Within PBEsol, rhombohedral ZnK2RbCsP2 (R3m, #160) is found to have a bulk modulus of 17 GPa.
Within HSE06, tetragonal AgRhMg4 (P4/mmm, #123) (at 4.5 GPa) is found to have a D(E) averaged from about 0.2 eV below to about 0.2 eV above E_F of 0.222 states/eV per atom.
tetragonal Pd5TlAs (P4/mmm, #123) was studied in HSE06 (remark: without LO-TO splitting), where its maximum zone-center phonon frequency (no LO-TO splitting) equals 231 cm⁻¹.
monoclinic CdBeSe2 (Cm, #8) (-0.75% biaxial strain in the (010) plane) was studied in PET-OMat-S (machine-learned potential), where its energy relative to the unstrained structure equals 0.895 meV per atom and its average of the two in-plane principal stresses (tension taken as positive) equals -0.853 GPa.
weberite-type TaLa3O7 (-1% uniaxial strain along [010]) was studied in HSE06, where its calculated lowest direct band-gap energy E_dir equals 5.081 eV. As measured, unstrained TaLa3O7 (orthorhombic weberite, Cmcm) has a band gap of 4.6 eV.
Within PBEsol, tetragonal Sn2AuCuSb2 (P-4m2, #115) is found to have an energy relative to the composition-weighted average of AuSnSb and CuSnSb in their F-43m forms of 10.04 meV per atom.
orthorhombic NbTa2HfC4 (Pmmm, #47) was studied in HISS, where its D(E) averaged from about 0.2 eV below to about 0.2 eV above E_F equals 0.247 states/eV per atom.
monoclinic Ca5As8 (C2/m, #12) was studied in PBEsol (remark: doubtful), where its static k value equals 21.1.
trigonal In4NAs3 (P3m1, #156) (at 6 GPa) was studied in PBEsol, where its D(E) averaged from about 0.2 eV below to about 0.2 eV above E_F equals 0.100 states/eV per atom.
trigonal Nb4V2C3 (P-3m1, #164) was studied in PET-OMAD-S (machine-learned potential), where its formation enthalpy equals -0.50 eV/atom.
cubic InPd3 (Pm-3m, #221) was studied in LDA, where its atomic volume equals 15.3 A^3/atom.
tetragonal InLi2I3 (P-4m2, #115) (at 4 GPa) was studied in PBEsol, where its mean clamped-ion dielectric constant equals 5.397, its long-wavelength index of refraction (isotropic average) equals 2.323 and its signed birefringence (n_ε − n_ω) equals -0.161.
orthorhombic CdMg2CaO4 (Cmmm, #65) (-1.5% biaxial strain in the (001) plane) was studied in PBEsol+D3(BJ), where its calculated lowest direct band-gap energy E_dir equals 2.905 eV.
Within MACE-MPA-0+D3(BJ) (machine-learned potential), tetragonal TaHfLaO6 (P42nm, #102) (remark: without LO-TO splitting) is found to have a maximum zone-center phonon frequency (no LO-TO splitting) of 805 cm⁻¹.
Within r2SCAN, monoclinic In2BaO4 (P21/m, #11) is found to have an atomic volume of 15.7 A^3/atom. Experimentally, In2BaO4 (P21/c) has a volume of 14.68 Å³/atom (diffraction).
hexagonal IrLiS2 (P63/mmc, #194) was studied in r2SCAN, where its atomic volume equals 16.9 A^3/atom.
triclinic N2IBrCl2 (P-1, #2) was studied in HSE06+D3(BJ) (remark: doubtful: the cell may not be fully relaxed), where its highest zone-center phonon frequency of the computed cell equals 2467 cm⁻¹.
Within r2SCAN, monoclinic BiLaNa2TeS3 (Pm, #6) (+0.5% uniaxial strain along [001]) is found to have an atomic volume of 27.0 A^3/atom.
trigonal Al2GaAs3 (P3m1, #156) (-1% biaxial strain in the (10-10) plane) was studied in r2SCAN, where its calculated lowest direct band-gap energy E_dir equals 1.595 eV.
epsilon-InSe (P-6m2) (+0.8% uniaxial strain along [0001]) was studied in LDA, where its calculated bandgap energy equals 0.26 eV. In the lab, unstrained InSe (P-6m2) shows a band gap of 1.31 eV (4 K, near-band-edge photoluminescence peak).
La2Br4ICl (Amm2) was studied in r2SCAN, where its atomic volume equals 33.7 A^3/atom.
orthorhombic Cu5Cr (Cmmm, #65) was studied in PBEsol (remark: doubtful: it relaxed to a cell whose proportions differ from the given one's by over 8%), where its net magnetic moment μ equals 0.00 μ_B/atom.
tetragonal Mo4TaNb3 (P4/mmm, #123) was studied in PET-MAD-S 1.6 (machine-learned potential), where its formation enthalpy equals -0.13 eV/atom.
Within rVV10, Pt2CuAl6 (P-3m1) is found to have an atomic volume of 17.4 A^3/atom.
tetragonal AlCu2Y3 (P4/mmm, #123) was studied in PBEsol, where its resistivity–mean free path product in the basal plane equals 17.86 10⁻¹⁶ Ω m², its ρλ along the c-axis equals 23.62 10⁻¹⁶ Ω m², its Poisson's ratio (Voigt–Reuss–Hill average) equals 0.291, its polycrystalline longitudinal elastic wave velocity v_l equals 4.675 km s⁻¹, its aggregate shear-wave velocity V_S equals 2.538 km s⁻¹ and its Debye temperature from elastic constants equals 305.6 K.
Within r2SCAN, monoclinic ZnMg2O3 (P21/m, #11) is found to have an atomic volume of 9.4 A^3/atom.
Within HSE06, tetragonal AlInNi2Pt2Ti2 (P-4m2, #115) (at 9 GPa) is found to have a D(E) averaged from about 0.2 eV below to about 0.2 eV above E_F of 0.492 states/eV per atom.
Within r2SCAN, YMnPb (P63/mmc) (on the lattice of ScMnPb) is found to have a softest optical mode frequency at q = 0 (negative if unstable) of 74.90 cm⁻¹.
Within MACE-MPA-0 (machine-learned potential), Zn2Hf2S5O (P1) (remark: doubtful) is found to have an energy relative to the composition-weighted average of ZnHfO3 and ZnHfS3 in their R3c forms of -15.31 meV per atom.
Within PBEsol, CuInAl3GaO8 (R3m) is found to have a modulus of rigidity (Hill average) of 55.70 GPa, a Hill-averaged Young's modulus of 151.8 GPa, a highest zone-center phonon frequency of the computed cell of 749.9 cm⁻¹, an energy relative to the composition-weighted average of CuInAl4O8 and CuInGa4O8 in their F-43m forms of 3.010 meV per atom, a Poisson's ratio (Voigt–Reuss–Hill average) of 0.362 and a polycrystalline longitudinal elastic wave velocity v_l of 6.955 km s⁻¹.
rhombohedral Sn2Pb2SeTe3 (R3m, #160) (-0.5% biaxial strain in the (0001) plane) was studied in HSE06, where its calculated bandgap energy equals 0.67 eV.
Within PET-OMat-S+D3(BJ) (machine-learned potential), zinc-blende GaSb (F-43m, #216) (-1.5% biaxial strain in the (110) plane) is found to have an energy relative to the unstrained structure of 4.227 meV per atom and an average of the two in-plane principal stresses (tension taken as positive) of -1.615 GPa.